compound; space group; case; method; net magnetization [Bohr magnetons per atom]; experimental value
Br6Na2Ru; R-3, rhombohedral; -; DFT-LDA; 0.22; -
quaternary Heusler CoMnNiSn; -; (001) biaxial strain, ε∥ = +1%, ε⊥ = 0; GGA-PBEsol; 1.21; unstrained CoMnNiSn (F-43m): saturation moment per atom = 1.2 μB (5 K, magnetisation isotherm to 50 kOe)
Ag2InO4Ti; C2/m, monoclinic; lattice fixed to that of Ag2CrInO4; DFT-LDA; 0.00; -
χ-Co3W; -; -3% isotropic strain within the (0001) plane; DFT-LDA; 0.01; -